First-principles data

Crystal  Symmetry  System  Method  Remark  Result  experiment
AgAl4  #139  -  HISS  doubtful  electronic DOS in a window of about ±0.2 eV centered on the Fermi energy 0.316 states/eV per atom  -
Hg2Mg3ZnS4Se2  #6  -  HSE  -  calculated VBM–CBM gap 1.43 eV  -
ordered Zr0.5Ti0.5Al3  #187  -  r2SCAN+D3(BJ)  -  ΔE_f -0.38 eV atom⁻¹  -
W3Ta2C5  #187  lattice fixed to that of W3Mo2C5  r²SCAN  -  calculated VBM–CBM gap 0.00 eV  -
Ga3P2As  Pmn21  -  r²SCAN  -  calculated minimum direct band gap 1.677 eV  -
Na2LaBiSe4  #10  -  GGA-PBEsol  -  harmonic mean of the directional hole effective masses 0.465 m₀; isotropic shear modulus μ (Hill approximation) 21.07 GPa; Young's modulus (Voigt–Reuss–Hill average) 53.00 GPa; ν_H 0.258; longitudinal acoustic velocity (polycrystalline average) 3.443 km s⁻¹  -
CuAg3In2  #10  -  SOGGA11  -  volume per atom 19.3 A^3/atom  -
V5Ru  #65  -  MACE-MPA-0 (machine-learned potential)  -  ΔE_f -0.22 eV atom⁻¹  -
BeZn5SSe5  #6  at a pressure of 0.5 GPa  r²SCAN  -  wavenumber of the lowest-lying optical phonon at the Brillouin zone centre (negative if imaginary) 51.37 1/cm; average high-frequency dielectric constant 6.100; zero-frequency electronic refractive index (directional average) 2.470  -
La2CuGe  #225  -  DFT-LDA  -  volume per atom 23.6 A^3/atom  -
MgHf2Zr  #99  -  r²SCAN  -  ΔE_f 0.02 eV atom⁻¹  -
TiAs2S6  R3  -1.5% biaxial strain in the (0001) plane  r2SCAN+D3(BJ)  without LO-TO splitting  highest phonon wavenumber at q = 0 (without LO–TO splitting) 422 1/cm  -
ordered RbInSi0.5Ge1.5O6  #1  -  DFT-LDA  doubtful  harmonic mean of the directional hole effective masses 2.245 m₀  -
NaAlS2  R3m  -  PET-MAD-S 1.6 (machine-learned potential)  without LO-TO splitting  highest phonon wavenumber at q = 0 (without LO–TO splitting) 456 1/cm  -
BeCuGaSe3  Cm  -  PBEsol+D3(BJ)  -  calculated minimum direct band gap 0.758 eV  -
CaGa2S4  Cccm  -  r2SCAN+D3(BJ)-ATM  -  ΔE_f -1.38 eV atom⁻¹  -
CsGaGeSeS3  #1  -  r²SCAN  -  wavenumber of the lowest-lying optical phonon at the Brillouin zone centre (negative if imaginary) 39.67 1/cm; average high-frequency dielectric constant 5.065; zero-frequency electronic refractive index (directional average) 2.251  -
InPOTeSe2  #1  -  r²SCAN  -  harmonic mean of the directional hole effective masses 1.105 m₀  -
ordered Cd0.25Zn0.75S0.75Te0.25  #8  -  HSE  -  volume per atom 23.4 A^3/atom  -
ordered Zn0.5Cd0.5Al1.5Ga0.5O4  #2  -  MACE-MPA-0 (machine-learned potential)  -  isotropic shear modulus μ (Hill approximation) 80.20 GPa; Young's modulus (Voigt–Reuss–Hill average) 209.9 GPa; Γ-point frequency of the computational cell's topmost phonon branch 696.8 1/cm; ΔH_mix relative to ZnCdGa4O8 (C2/m) and ZnCdAl4O8 (C2/m) 6.480 meV atom⁻¹; ν_H 0.308; longitudinal acoustic velocity (polycrystalline average) 7.533 km s⁻¹  -
magnesium metasilicate ilmenite  -  -  MACE-MPA-0 (machine-learned potential)  without LO-TO splitting  highest phonon wavenumber at q = 0 (without LO–TO splitting) 752 1/cm  highest zone-centre phonon = 802 cm⁻¹ (powder, 293 K, Raman spectroscopy)
PdF4 (palladium(IV) fluoride)  #43  -  HSE03  doubtful  calculated VBM–CBM gap 2.79 eV  -
FeAl  Imma  at 4 GPa  TPSS  doubtful: the cells may differ in a second way, such as a distortion that only some of them made, so their differences needn't come from the stated change  electronic DOS in a window of about ±0.2 eV centered on the Fermi energy 0.986 states/eV per atom; mean Fermi velocity ⟨v_F⟩ 2.352 10⁵ m/s; spin polarization near E_F -30.10 %; largest atomic spin magnetic moment 1.725 Bohr magnetons  FeAl (Pm-3m) at ambient pressure: ordered moment = 0 μB (for Fe)
CaFe2Si2  #139  -  SCAN+rVV10  -  volume per atom 15.3 A^3/atom  -
CrFePt2  #119  -  TM  -  calculated VBM–CBM gap 0.00 eV  -
Ba2Sr2O3  #35  -  MACE-MPA-0+D3(BJ) (machine-learned potential)  -  ΔE_f -2.26 eV atom⁻¹  -
Sc2SbBi  P63/mmc  at 2 GPa  HSE  -  volume per atom 25.6 A^3/atom  -
α′-Ag3In  Pm-3m  -  HSE  -  electronic DOS in a window of about ±0.2 eV centered on the Fermi energy 0.245 states/eV per atom; mean Fermi velocity ⟨v_F⟩ 14.24 10⁵ m/s  -
AgLiIn2Se4  #82  -  HSE  -  calculated minimum direct band gap 1.782 eV  -
Nb2PtAu  #123  lattice fixed to that of Nb2PtNi  GGA-PBEsol  doubtful  electronic DOS in a window of about ±0.2 eV centered on the Fermi energy 0.603 states/eV per atom; mean Fermi velocity ⟨v_F⟩ 5.033 10⁵ m/s  -
Sn2HfO4  P42/mbc  -  r²SCAN  -  wavenumber of the lowest-lying optical phonon at the Brillouin zone centre (negative if imaginary) 51.53 1/cm  -
KNa2BiBr6  #146  (0001) in-plane biaxial strain of +0.8%  DFT-LDA  -  strain-induced change in total energy 0.290 meV atom⁻¹; average in-plane stress (σ_xx + σ_yy)/2 (tensile > 0) 0.185 GPa  -